DFT results

formula  symmetry  theory  shear modulus [GPa]  Young's modulus [GPa]  experiment
paratellurite (tellurium(IV) oxide)  -  DFT-r2SCAN  20  52  shear modulus 20.42 GPa (tetragonal, 293 K, Hill average from single-crystal constants, ultrasonic pulse), Young's modulus 45 GPa
Zr₂Ir  #140  DFT-r2SCAN  34  93  -
V2WO6  P42/mnm  r2SCAN+U  100  261  -
WC-type niobium(III) nitride  -  DFT-r2SCAN  226  553  NbN (hexagonal epsilon-NbN, P63/mmc): shear modulus 200.5 GPa (ceramic, 300 K, ultrasonic interferometry); NbN (hexagonal): Young's modulus 480 GPa
barium hexaselenodiphosphate(IV)  #14  DFT-r2SCAN  12  31  -
NiWO4  P2/c  r2SCAN+U+rVV10  78  204  -
α-Fe₆Ga₅  -  DFT-r2SCAN  67  172  -
Ti₃Ta₂C₄  #164  DFT-r2SCAN  185  449  -
bismuth copper selenium oxide  #129  DFT-r2SCAN  33  88  Young's modulus 76.5 GPa (tetragonal, ZrSiCuAs type)
BaSn₂Br₆  #162  DFT-r2SCAN  6  16  -
GaGeAs  Imm2  r2SCAN+rVV10  49  120  -
vanadyl selenite  #14  DFT-r2SCAN  34  85  -
La₃MnBi₅  #193  DFT-r2SCAN  18  48  -
β-Sn  I41/amd  DFT-r2SCAN  25  66  shear modulus 20.4 GPa (tetragonal, polycrystal), Young's modulus 54.3 GPa (polycrystal, 291 K, cast, static or longitudinal vibrations)
MnFe₂Co  #139  DFT-r2SCAN  85  216  -
Li₅Ni₂Fe₅O₁₂  #10  r2SCAN+U  85  213  -